Simulation summary

PBEsol predicts that RbMgZnBO$_{3}$Br$_{2}$ (#146) (remark: without LO-TO splitting) has a highest zone-center phonon of 1248 cm⁻¹.

PET-MAD-S 1.6 (machine-learned potential) gives CaAlF$_{6}$ (#225) (+1.5% uniaxial strain parallel to [111]) (remark: without LO-TO splitting) a highest zone-center phonon of 602 cm⁻¹.

HSE06 gives Al$_{4}$Ga (#87) (lattice fixed to that of Al$_{4}$Si) (remark: without LO-TO splitting) a highest zone-center phonon of 309 cm⁻¹.

PBEsol predicts that Cr$_{2}$Pt$_{3}$ (#139) (remark: without LO-TO splitting) has a highest zone-center phonon of 302 cm⁻¹.

PBEsol predicts that MgCd$_{2}$ZnO$_{4}$ (#160) (shear strain of +1.8% between the [0001] and [11$\bar{2}$0] directions) (remark: without LO-TO splitting) has a highest zone-center phonon of 589 cm⁻¹.

SevenNet-l3i5 (machine-learned potential) gives scheelite calcium tungstate (+3% uniaxial strain parallel to [001]) (remark: without LO-TO splitting) a highest zone-center phonon of 852 cm⁻¹. In the lab, unstrained CaWO4 (I41/a) shows a highest zone-centre phonon of 911 cm⁻¹ (room-temperature Raman scattering).

MACE-MPA-0 (machine-learned potential) predicts that Ba$_{2}$TiSnO$_{6}$ (#225) (remark: without LO-TO splitting) has a highest zone-center phonon of 710 cm⁻¹.

r²SCAN+D3(BJ) gives Ti3Sn2S5Se5 (P3m1) (remark: without LO-TO splitting) a highest zone-center phonon of 357 cm⁻¹.

PBEsol gives ZrNi$_{2}$ (#227) (remark: without LO-TO splitting) a highest zone-center phonon of 339 cm⁻¹.

HSE06 predicts that ZrSnO4 (I41md) (remark: without LO-TO splitting) has a highest zone-center phonon of 782 cm⁻¹.

PET-OMAD-S (machine-learned potential) predicts that TiMo2Si2C5 (R3m) (-1% biaxial strain in the (0001) plane) (remark: without LO-TO splitting) has a highest zone-center phonon of 792 cm⁻¹.

SevenNet-l3i5 (machine-learned potential) gives ScLaPt2Al2 (P-3m1) (remark: without LO-TO splitting) a highest zone-center phonon of 278 cm⁻¹.

PET-OMat-S (machine-learned potential) predicts that Ge$_{5}$C$_{3}$ (#8) (remark: without LO-TO splitting) has a highest zone-center phonon of 925 cm⁻¹.

PET-OMAD-S (machine-learned potential) predicts that SbAsN6 (R3) (remark: without LO-TO splitting) has a highest zone-center phonon of 917 cm⁻¹.

PET-OMat-S (machine-learned potential) predicts that PbSi$_{4}$C$_{4}$Sn (#156) (remark: without LO-TO splitting) has a highest zone-center phonon of 868 cm⁻¹.

rigid-ion Morse (force field) gives Sr$_{4}$SiGeO$_{8}$ (#22) (shear strain of +1.5% between the [100] and [001] directions) (remark: without LO-TO splitting) a highest zone-center phonon of 880 cm⁻¹.

HSE06 predicts that CdTiWO$_{6}$ (#149) (remark: without LO-TO splitting) has a highest zone-center phonon of 823 cm⁻¹.

MACE-MPA-0 (machine-learned potential) predicts that PbSi$_{3}$CGe$_{3}$ (#160) (remark: without LO-TO splitting) has a highest zone-center phonon of 551 cm⁻¹.

r2SCAN predicts that Hg2SnPbAs4 (I-42m) (on the lattice of Hg2SnGeAs4) (remark: without LO-TO splitting) has a highest zone-center phonon of 244 cm⁻¹.

PBEsol predicts that MoWO$_{5}$ (#38) (remark: without LO-TO splitting) has a highest zone-center phonon of 763 cm⁻¹.

r2SCAN gives BeZn$_{3}$S$_{3}$Se (#160) (remark: without LO-TO splitting) a highest zone-center phonon of 590 cm⁻¹.

MACE-MPA-0 (machine-learned potential) gives Fe2AlSi (P4/mmm) (-3.6% biaxial strain in the (100) plane) (remark: without LO-TO splitting) a highest zone-center phonon of 404 cm⁻¹.

vdW-DF-cx gives Sc$_{2}$AgSn (#225) (remark: without LO-TO splitting) a highest zone-center phonon of 216 cm⁻¹.

PBEsol gives LaYCdZn (#99) (remark: without LO-TO splitting) a highest zone-center phonon of 140 cm⁻¹.